DFT results

crystal & symmetry & experiment & functional & volume per atom [Å³ per atom] \\
\hline
monoclinic Mo$_2$W$_3$ & No. 12 & - & LDA & 15 \\
monoclinic CdZn$_5$Mg$_2$O$_8$ & No. 6 & - & r²SCAN & 12 \\
quartz-type germanium dioxide & - & volume = 13.53 Å³/atom (diffraction) & GGA-PBEsol & 14 \\
TiW2 & P-3m1 & - & GGA-PBEsol & 16 \\
trigonal GaAl$_2$In$_3$N$_6$ & No. 157 & - & GGA-PBEsol & 13 \\
monoclinic CrMoSi$_2$ & No. 4 & - & GGA-PBEsol & 13 \\
rhombohedral Cd$_3$ZnAu$_4$ & No. 166 & - & AM05 & 17 \\
hexagonal Cr$_3$Ag$_2$Se$_6$Te & No. 189 & - & MACE-MPA-0 (machine-learned potential) & 21 \\
Ba2SO & P4/mmm & - & GGA-PBEsol & 27 \\
hexagonal VNb$_4$TaN$_6$ & No. 174 & - & SCAN & 11 \\
rhombohedral Mn$_2$SbPSe$_6$ & No. 146 & - & rVV10 & 24 \\
Sr3Ca & P63/mmc & - & PET-OMAD-S (machine-learned potential) & 49 \\
orthorhombic SnCoSc & No. 69 & - & PET-OMat-S (machine-learned potential) & 18 \\
TiAlAs & Fdd2 & - & PET-OMat-S (machine-learned potential) & 16 \\
tetragonal cadmium diarsenide (CdAs$_2$) & No. 98 & - & GGA-PBEsol & 25 \\
monoclinic tungsten sulfoselenide (WSeS) & No. 8 & - & PBE+D3(BJ) & 19 \\
pyrite-type PtP2 & Pa-3 & volume = 15.40 Å³/atom (diffraction) & GGA-PBEsol & 15 \\
monoclinic BiSb$_3$Te$_6$ & No. 6 & - & PET-OMat-S+D3(BJ) (machine-learned potential) & 32 \\
tetragonal CeMn2Ge2 & #139 & - & GGA-PBEsol & 17 \\
tetradymite-type Sb$_2$SeTe$_2$ & - & volume = 30.32 Å³/atom (302 K, diffraction) & PBE+D3(BJ) & 30 \\
monoclinic zinc metastannate (ZnSnO$_3$) & No. 12 & - & SevenNet-0 (machine-learned potential) & 13 \\
orthorhombic copper germanium selenide & No. 44 & Cu2GeSe3 (Cc): volume = 21.48 Å³/atom (293 K, diffraction) & MACE-MPA-0 (machine-learned potential) & 22 \\
tetragonal B$_2$TaNbO$_8$ & No. 119 & - & r²SCAN & 9 \\
Si3C2Sn & Cm & - & rev-vdW-DF2 & 16 \\